Computed values

Compound, Space group, Case, Theory, Remark, Result, observed
Au10InSn, C2/m, -, r²SCAN, -, minimum optical phonon frequency ω_min at the Γ point (imaginary modes negative) 31.23 cm^-1, -
Ti6LiZn2Sn3, C2/m, -, GGA-PBEsol, -, heat of formation -0.30 eV per atom, -
Sn3Ge4C, P3m1, -, GGA-PBEsol, without LO-TO splitting, highest optical phonon frequency at Γ 560 cm^-1, -
RbKSeS, P3m1, -, GGA-PBEsol, -, static k value 6.2, -
KTaO3, Pm-3m, -, AM05, -, volume per atom 12.6 Å3/atom, "volume 12.69 Å³/atom (298 K, diffraction)"
LaGaAl, P-6m2, -, PET-OMat-S (machine-learned potential), -, volume per atom 24.7 Å3/atom, -
Hf2SnN, P63/mmc, with the lattice vectors of Ti2SnN, r²SCAN, -, DOS within ~0.2 eV of EF 0.332 states/eV per atom, -
Li2RhGa, F-43m, -, PET-OMAD-S (machine-learned potential), -, volume per atom 12.9 Å3/atom, volume 13.72 Å³/atom (diffraction)